Calculations on orthorhombic intermetallic CoIr5 (Cmmm, #65) with r²SCAN yield a shear modulus of 205 GPa and an elastic modulus of 511 GPa.
With an optimally tuned hybrid (PBE-based), we obtain for monoclinic tungsten oxide (WO3) (P2_1/c, #14) a tuned short-range exact-exchange mixing parameter of 21.7 % and a ⟨r²⟩ − ⟨r⟩² of the Wannier function used for tuning of 1.13 Å².
With RPBE, we obtain for the (0001) surface of Ru5Ir (P-62m) (remark: on the Ru side of (0001), next to Ru) a RPBE energy barrier for N2 dissociation from the molecularly adsorbed state of 1.71 eV, an activation barrier Ea for dissociating gaseous N2 on the surface, calculated with the RPBE functional of 1.30 eV, a RPBE dissociative adsorption energy of N2 (adjacent fragments) of -1.34 eV and a transition-state energy ETS for dissociative adsorption of N2 with the RPBE functional of 1.304 eV.
With r²SCAN, we obtain for hexagonal intermetallic SmRhIn (P-62m, #189) a ΔEf of -0.82 eV per atom.
Calculations on orthorhombic BiBaO2Cl (Cmcm, #63) with r2SCAN+rVV10 yield a mass per unit volume of 6.39 g/cm3, a signed distance to the hull of all other phases (positive above) of -62 meV/atom and a cohesive energy (E_coh) of 4.66 eV per atom.
Calculations on monoclinic Cu3AsSe2S2 (C2, #5) with HSE yield a calculated E_gap of 0.25 eV.
Calculations on the (100) surface of TmCoC2 (Amm2) with RPBE (remark: on (100), with the saddle 0.19 eV below the gas) yield an activation barrier Ea for dissociating gaseous NH3 on the surface, calculated with the RPBE functional of 0.00 eV.
Calculations on TcCd11As24 (C222) with r2SCAN+rVV10 (remark: the magnetic order is undecided) yield a magnetization M of 0.08 μ_B/atom.
Calculations on NiSnO3 (R-3) with r2SCAN+U yield a bulk modulus of 183 GPa.
Calculations on orthorhombic CuSr2GeSi2(010) (Fmmm, #69) with r²SCAN yield a surface energy γ of 1.16 J/m².
Calculations on the (10-11) surface of BaSnSi3O9 (P-6c2) with r²SCAN (remark: perhaps lowered by a distortion) yield a surface energy γ of 1.48 J/m².
Calculations on orthorhombic Si2CN4 (Aea2, #41) with HSE yield a calculated smallest direct gap of 5.82 eV.
Calculations on tetragonal CuSrSF (P4/nmm, #129) with HSE yield a calculated smallest direct gap of 2.87 eV and a calculated SOC-corrected band gap of 2.86 eV. Measurements on it find a band gap of 3.1 eV.
Calculations on a neutral iron vacancy in orthorhombic iron platinum germanide (Fe5Pt6Ge) (Immm, #71) (in the iron-rich limit) with r²SCAN yield a formation enthalpy of 0.76 eV.
With an optimally tuned hybrid (PBE-based), we obtain for scheelite-type ReNaO4 a tuned short-range exact-exchange mixing parameter of 26.5 % and a ⟨r²⟩ − ⟨r⟩² of the Wannier function used for tuning of 3.76 Å².
Calculations on the nitrogen self-interstitial in orthorhombic titanium zinc nitride (Ti3ZnN) (Cmcm, #63) with r²SCAN yield a N–host binding energy for a single guest atom of 1.90 eV, a volume change on inserting one N atom of 6.3 Å3 and a change in total magnetization of the cell upon insertion of one N atom of 0.00 μB.
Calculations on tetragonal cadmium beryllium telluride (CdBe4Te5) (I-4, #82) with derived from HSE06, and from the study of doping limits (r2SCAN, against HSE06's band edges) yield an energy span from the hole-doping limit to the electron-doping limit of 2.62 eV.
Calculations on the (011) facet of triclinic copper vanadium oxide (Cu3V2O8) (P-1, #2) with r²SCAN yield a surface energy γ of 0.68 J/m².
Calculations on orthorhombic nickel silicide (Ni2Si) (Pnma, #62) (NSP calculation) with r²SCAN yield a ΔEf of -0.53 eV per atom. Measurements on Ni2Si (anti-PbCl2 type, low-temperature form, Pnma) find a formation enthalpy of -132 kJ/mol, or -0.455 eV/atom (298 K).
With r²SCAN, we obtain for orthorhombic intermetallic Mg3RhSn (Cmcm, #63) a bulk modulus of 73 GPa.
Calculations on a neutral sulfur vacancy in 1T-PtS2 (in the sulfur-rich limit) with r²SCAN yield a formation enthalpy of 2.00 eV.
Calculations on triclinic V5Li9Si2O16 (P-1, #2) with r2SCAN+U yield a calculated E_gap of 1.30 eV.
With the study of doping limits (r2SCAN+rVV10, against HSE06's band edges), we obtain for tetragonal ordered AgIn0.5Al0.5Se2 (I-4, #82) a p-type doping limit relative to the valence band maximum of 0.10 eV and an n-type doping limit (E_CBM − EF) of 0.339 eV.
Calculations on monazite LaPO4 (start: r²SCAN) with GW (G₀W₀@r2SCAN) yield a calculated E_gap of 9.10 eV. In experiments on it, the band gap is 8.7 eV.
With r²SCAN, we obtain for orthorhombic holmium iron germanide (HoFe3Ge2) (Pnma, #62) a ΔEf of -0.26 eV per atom.
With r²SCAN, we obtain for tetragonal La4AsTe7 (P-4m2, #115) a mass per unit volume of 6.72 g/cm3, a signed distance to the hull of all other phases (positive above) of 22 meV/atom, a cohesive energy (E_coh) of 4.46 eV per atom and a total DOS at the Fermi energy of 0.15 per eV per atom.
Calculations on orthorhombic indium chromium molybdenum oxide (In11CrMo12O48) (Cmmm, #65) with r2SCAN+U yield a shear modulus of 90 GPa and an elastic modulus of 236 GPa.
Calculations on monoclinic Cu12PtO16P3 (Cm, #8) with HSE yield a calculated E_gap of 0.00 eV.
Calculations on orthorhombic dysprosium scandium niobium oxide (Dy2ScNbO7) (Imma, #74) with derived from a search for surface states (r2SCAN) (remark: the crystal distorts in a learned potential; 4f levels left out) yield a surface-to-bulk band gap ratio (semilocal DFT) of 96 %.
Calculations on cubic ordered Cd0.25Zn0.75S (P-43m, #215) with a fit to the RPA's screening (on r2SCAN's bands) yield a screening parameter μ of 1.27 Å⁻¹.
With HSE, we obtain for monoclinic LaYO4 (P2_1/m, #11) a calculated smallest direct gap of 4.70 eV.
Calculations on tetragonal intermetallic Fe4Co5(211) (I4/mmm, #139) with r²SCAN yield a surface energy γ of 2.81 J/m².